Compound & Symmetry & System & Theory & Remark & Result & lab value \\
\hline
rhombohedral Ca4PdS6 & No. 167 & - & SevenNet-l3i5+D3(BJ) (machine-learned potential) & - & single-crystal elastic constant C44 26.39 GPa; Poisson's ratio (Hill) 0.314; polycrystalline P-wave velocity 5.180 km s⁻¹; transverse acoustic velocity vT in polycrystalline form 2.697 km s⁻¹; Debye temperature from elastic constants 327.7 K & - \\
tetragonal FeCo5Al4 & No. 123 & - & PET-OMat-S (machine-learned potential) & - & single-crystal elastic constant C44 136.6 GPa; Poisson's ratio (Hill) 0.258; polycrystalline P-wave velocity 6.821 km s⁻¹; transverse acoustic velocity vT in polycrystalline form 3.893 km s⁻¹; Debye temperature from elastic constants 568.8 K & - \\
tetragonal Ca2SnO4 & No. 139 & - & HSE06 & - & computed E_gap 4.60 eV & Ca2SnO4 (Pbam): band gap = 5.05 eV \\
monoclinic Ag9Cu3Sn4 & No. 6 & - & PBEsol & - & average DOS within approximately ±0.4 eV of the Fermi level 0.240 states/eV per atom & - \\
tetragonal ordered KTa0.25Nb0.75N2 & No. 81 & - & r²SCAN & - & CBM effective mass 1.07 m0 & - \\
orthorhombic Ba3SnF2 & No. 63 & at 1 gigapascals & evGW0@r²SCAN & - & computed E_gap 1.43 eV & - \\
tetragonal FeIr2Ga3 & No. 123 & - & PBEsol & - & ρ 13.84 g/cm3; nearest-neighbor distance averaged over all atoms 2.537 Å; a-axis lattice constant 2.959 Å; unit-cell parameter c 8.900 Å; average distance from the Ir site to its 8 nearest neighbors 2.610 Å & - \\
tetragonal Ti4RuAl5 & No. 123 & - & r²SCAN & - & volume 15.6 Å³ per atom & - \\
tetragonal HfZrAg & No. 123 & - & PBEsol & - & average DOS within approximately ±0.4 eV of the Fermi level 0.651 states/eV per atom & - \\
cubic CO2 & No. 225 & - & rev-vdW-DF2 & - & average DOS within approximately ±0.4 eV of the Fermi level 0.694 states/eV per atom; energy relative to the Pbcn phase 3431 meV per atom & - \\
tetragonal KScRu2O6 & No. 123 & - & PBEsol & - & volume 11.3 Å³ per atom & - \\
orthorhombic ordered Zn0.5Cd0.5S0.5Se0.25Te0.25 & No. 40 & - & GAM & - & CBM effective mass 0.10 m0 & - \\
tetragonal NaLaTi2O6 & No. 123 & -2% isotropic strain within the (100) plane & PET-OMAD-S (machine-learned potential) & - & strain energy per atom 11.48 meV per atom; average in-plane stress (σxx + σyy)/2 (tensile > 0) -8.269 GPa & - \\
rhombohedral Ca3Bi2 & No. 167 & - & PBEsol & - & hole effective mass mh* harmonically averaged over directions 0.255 m0 & - \\
tetragonal MnCo2Al & No. 131 & - & PBEsol & doubtful: the average over energy may be far from the value at the Fermi level itself, and can even change the other way & average DOS within approximately ±0.4 eV of the Fermi level 0.642 states/eV per atom & - \\
tetragonal Rb5CuO2Te & No. 123 & - & SevenNet-0 (machine-learned potential) & - & B0 21 GPa & - \\
FeRh2In & Pm-3m & - & PBEsol & - & volume 14.6 Å³ per atom & - \\
Co5Pd2 & C2/m & - & PBEsol & - & formation energy from the elements 0.07 eV atom⁻¹ & - \\
hexagonal LiNi5 & No. 189 & - & r²SCAN & - & average DOS within approximately ±0.2 eV of the Fermi level 1.255 states/eV per atom; spin polarisation in the vicinity of the Fermi level -76.66 %; largest local spin magnetic moment μ_spin 0.696 μ_B & - \\
ZrNbGaC & P3m1 & - & r²SCAN & - & a-axis lattice constant 3.215 Å; unit-cell parameter c 27.84 Å; ρ 7.089 g/cm3; nearest-neighbor distance averaged over all atoms 2.391 Å & - \\
Fe3CoMn2 & C2/m & +1.6% biaxial strain in the (001) plane, other dimensions held & CHGNet 0.3.0 (machine-learned potential) & - & strain energy per atom 4.573 meV per atom; average in-plane stress (σxx + σyy)/2 (tensile > 0) 4.285 GPa & - \\
hexagonal BN & No. 187 & uniaxial [1-100] strain of +1% & r²SCAN+rVV10 & - & volume 8.8 Å³ per atom & unstrained BN (F-43m): volume = 5.91 Å³/atom (diffraction) \\
trigonal Sr2MgH6 & No. 164 & - & r²SCAN & - & GH 39.53 GPa; Young's modulus (Voigt–Reuss–Hill average) 92.71 GPa; single-crystal elastic constant C11 100.9 GPa; single-crystal elastic constant C12 15.12 GPa; single-crystal elastic constant C13 24.73 GPa & - \\
tetradymite-type Bi2Te2Se & - & uniaxial [1-100] strain of -1.5% & LDA & - & strain energy per atom 1.291 meV per atom; longitudinal stress in uniaxial tension (+) or compression (−) -0.881 GPa & - \\